compound; symmetry; system; functional; remark; result; measured
PbSnO2; Pma2; -; rev-vdW-DF2; -; calculated lowest direct bandgap 1.862 eV; -
W3MoS7Se; P3m1; -1.5% uniaxial strain along [1-100], other dimensions held; r²SCAN; -; calculated VBM–CBM gap 0.81 eV; -
Ag2PbO2; C2/c; -; revPBE; -; volume per atom 19.8 Å³ per atom; volume 17.34 Å³/atom (diffraction)
InPS₄; #82; +2% biaxial strain in (001), no Poisson relaxation; PBE0@PBE; -; calculated lowest direct bandgap 4.270 eV; unstrained InPS4 (I-4): band gap 3.44 eV
ordered Ge₀.₅SiSn₀.₅C; #156; -; r²SCAN; -; formation energy from the elements 0.42 eV per atom; -
cristobalite-type boron orthophosphate; -; -; PET-MAD-S 1.6 (machine-learned potential); -; B0 58 GPa; bulk modulus 56 GPa (powder, high-pressure X-ray diffraction)
CoAs2; Pa-3; -; GGA-PBEsol; -; calculated VBM–CBM gap 0.00 eV; CoAs2 (P21/c): band gap 0.35 eV (thermal gap, approximate)
wurtzite ZnSe; P63mc; -; GGA-PBEsol; -; calculated VBM–CBM gap 1.30 eV; band gap 2.8 eV (wurtzite, 300 K, direct)
1T-platinum(IV) selenide; #164; (0001) plane strained biaxially by +1.5%; r2SCAN+rVV10; -; calculated VBM–CBM gap 0.00 eV; PtSe2 (1T, P-3m1): band gap 0.62 eV (film, bilayer, scanning tunneling spectroscopy)
Rh; Fm-3m; at 3 GPa; GGA-PBEsol; -; volume per atom 13.4 Å³ per atom; Rh (Fm-3m) at ambient pressure: volume 13.75 Å³/atom (diffraction)
Ni2NH; P-4m2; at 8 GPa; BLYP; -; average Fermi velocity 1.703 10⁵ m/s; -
BaPbH₆; #166; -; WC; doubtful; D(E) averaged from about 0.2 eV below to about 0.2 eV above EF 0.030 states/eV per atom; -